Nd2HgO4 (C2/m); r2SCAN; volume: 16.7 Å³ per atom
LiMg4Os2H13 (P63/mmc); r2SCAN; volume: 8.8 Å³ per atom
ZrCuSiP (P4/nmm); r2SCAN; volume: 15.2 Å³ per atom
Ba2HfSe2S2 (I4/mmm); r2SCAN+rVV10; volume: 28.5 Å³ per atom
BaYFe2O5 (Pmma); r2SCAN+U; volume: 13.0 Å³ per atom; vs expt.: volume 12.96 Å³/atom (diffraction)
Ba3In2O6 (I4/mmm); r2SCAN; volume: 17.4 Å³ per atom; vs expt.: volume 17.29 Å³/atom (diffraction)
Li2O2 (P-62m); r2SCAN; volume: 8.0 Å³ per atom; vs expt.: Li2O2 (P63/mmc): volume 8.47 Å³/atom (diffraction)
AuRhS2 (R-3m); r2SCAN; volume: 19.0 Å³ per atom
SmNi2As2 (P4/nmm); r2SCAN; volume: 16.2 Å³ per atom
Ag2CuSbS4 (I-42m); r2SCAN; volume: 22.4 Å³ per atom
RbPdF3 (Pm-3m); r2SCAN; volume: 15.9 Å³ per atom
K2Sn2S5 (C2/c); r2SCAN+rVV10; volume: 26.1 Å³ per atom
Ba2Mn2OSe2F2 (I4/mmm); r2SCAN; volume: 19.9 Å³ per atom
La2(CN2)3 (C2/m); r2SCAN; volume: 15.0 Å³ per atom
Tl2PdCl4 (P4/mmm); r2SCAN+rVV10; volume: 29.6 Å³ per atom; vs expt.: volume 31.39 Å³/atom (diffraction)
NiAs-type CoAs; r2SCAN; volume: 13.5 Å³ per atom; vs expt.: CoAs (Cmcm): volume 13.43 Å³/atom (diffraction)